Calculated properties

With r2SCAN+D3(BJ)-ATM, we obtain for Cs2Rb2BeAsP in R3m (+2.25% biaxial strain in the (0001) plane) a strain energy per atom of 4.048 meV/atom and an average in-plane stress (σxx + σyy)/2 (tensile > 0) of 0.706 GPa.
Calculations on ordered Ta2.5Nb0.5C2 in No. 83 with HSE06 hybrid DFT yield a lowest optical phonon frequency at Γ (imaginary shown as negative) of 74.95 cm^-1.
Calculations on Mg7In in No. 225 with PBEsol+D3 yield an E_form of -0.06 eV atom⁻¹.
Calculations on ordered Ga0.5Al0.5As0.75Sb0.25 in No. 35 with r2SCAN+SOC yield an E_form of -0.44 eV atom⁻¹.
Calculations on Al6P2As3Sb in No. 156 with GFN1-xTB (tight binding) (remark: without LO-TO splitting) yield a highest Γ-point phonon frequency of 420 cm^-1.
As measured, TeO2 (P41212) has an electronic permittivity of 5.38 (alpha, tetragonal paratellurite, single crystal, along c, 300 K, FT-IR reflectance), a refractive index of 2.26 (at 633 nm) and a size of the birefringence of 0.16 (paratellurite, single crystal, at 589 nm). With r2SCAN+D3(BJ), we obtain for α-TeO2 in P41212 a lowest optical phonon frequency at Γ (imaginary shown as negative) of 57.98 cm^-1, a ⟨ε∞⟩ of 5.122, a static refractive index n(0) averaged over directions of 2.263 and an optical anisotropy Δn (ne − no) of 0.147.
With r2SCAN meta-GGA, we obtain for BaCu2O2 in No. 141 (+4.5% [001]/[100] shear strain) a calculated lowest direct bandgap of 1.553 eV.
Calculations on ordered Al1.5In0.5SbBi in No. 42 with PET-OMat-S (machine-learned potential) yield a S-wave velocity of the polycrystalline material of 2.023 km/s and a Debye temperature ΘD from the average sound velocity of 208.3 K.
With HSE06 hybrid DFT, we obtain for Pb2HgS3 in No. 12 an E_form of -0.41 eV atom⁻¹.
Calculations on Sr2CuGa in No. 160 with MACE-MPA-0 (machine-learned potential) yield a lowest optical phonon frequency at Γ (imaginary shown as negative) of 74.45 cm^-1.
With DFT (PBEsol), we obtain for ZrAgInAl in No. 47 (constrained to the ZrZnInAl lattice) an EPC constant λ of 0.205 and a mean free path le of conduction electrons at 300 K of 14.27 nm.
Calculations on magnesium cyanamide in No. 166 (+3% uniaxial strain parallel to [0001]) with HSE06 hybrid DFT yield a calculated Eg of 4.74 eV.